Cs<sub>2</sub>KRbAgAuP<sub>2</sub> (P1) | HSE | calculated band gap E<sub>g</sub> 1.55 eV
Cd<sub>2</sub>HfO<sub>4</sub> (cadmium hafnium oxide) (C2/m), biaxially strained by +0.75% in the (001) plane | HSE | calculated band gap E<sub>g</sub> 3.15 eV
BaSb<sub>2</sub>O<sub>4</sub> (R-3m) | evGW0@r²SCAN | calculated band gap E<sub>g</sub> 3.16 eV
Rb<sub>2</sub>KTlI<sub>4</sub> (rubidium potassium thallium iodide) (P2/m), +2.4% strain applied along the [100] axis | HSE | calculated band gap E<sub>g</sub> 4.29 eV
SiC (Cmmm), [010]–[100] shear strain: +6.75% | GFN1-xTB (tight binding) | calculated band gap E<sub>g</sub> 0.00 eV [experiment: unstrained SiC (6H): band gap 3.0 eV (indirect, approximate)]
Mg<sub>2</sub>Cd<sub>4</sub>S<sub>3</sub>Se<sub>3</sub> (P3m1), biaxially strained by +1% in the (0001) plane | r²SCAN | calculated band gap E<sub>g</sub> 1.60 eV
intermetallic SrCdIn (Imm2) | HSE12s | calculated band gap E<sub>g</sub> 0.00 eV
BiSI (P2<sub>1</sub>/m) | DD-RSH-CAM | calculated band gap E<sub>g</sub> 2.42 eV [experiment: BiSI (Pnma): band gap 1.59 eV]
Mg<sub>2</sub>HgZn<sub>2</sub>O<sub>5</sub> (magnesium mercury zinc oxide) (R3m), at 3 gigapascals | optPBE-vdW (remark: doubtful: the gap is so narrow that the bands may be crossed or inverted) | calculated band gap E<sub>g</sub> 0.07 eV
intermetallic V<sub>3</sub>Cr<sub>2</sub>W<sub>7</sub> (Immm), biaxially strained by +1.2% in the (100) plane | HSE12s | calculated band gap E<sub>g</sub> 0.00 eV
intermetallic YScZn<sub>6</sub> (P4/mmm) | HSE | calculated band gap E<sub>g</sub> 0.00 eV
VFeSb (P63/mmc), -1.5% uniaxial strain along [1-100] | HSE | calculated band gap E<sub>g</sub> 0.00 eV
intermetallic W<sub>3</sub>Ta (Ama2) | HSE | calculated band gap E<sub>g</sub> 0.00 eV
GaAl2N3 (I-4m2), +2.4% uniaxial strain along [100], other dimensions held | B3LYP | calculated band gap E<sub>g</sub> 4.80 eV [experiment: GaAl2N3 (alloy, P63mc): band gap 4.87 eV (film, optical transmittance and reflectance)]
tetragonal BaMoO<sub>4</sub> | r²SCAN | calculated band gap E<sub>g</sub> 4.51 eV [experiment: optical gap 4.47 eV (scheelite, powder, ball-milled 30 min at 850 rpm, crystallite size 27 nm, UV-Vis absorption)]
Al<sub>4</sub>N<sub>3</sub>P (P3m1) | r²SCAN-L | calculated band gap E<sub>g</sub> 0.00 eV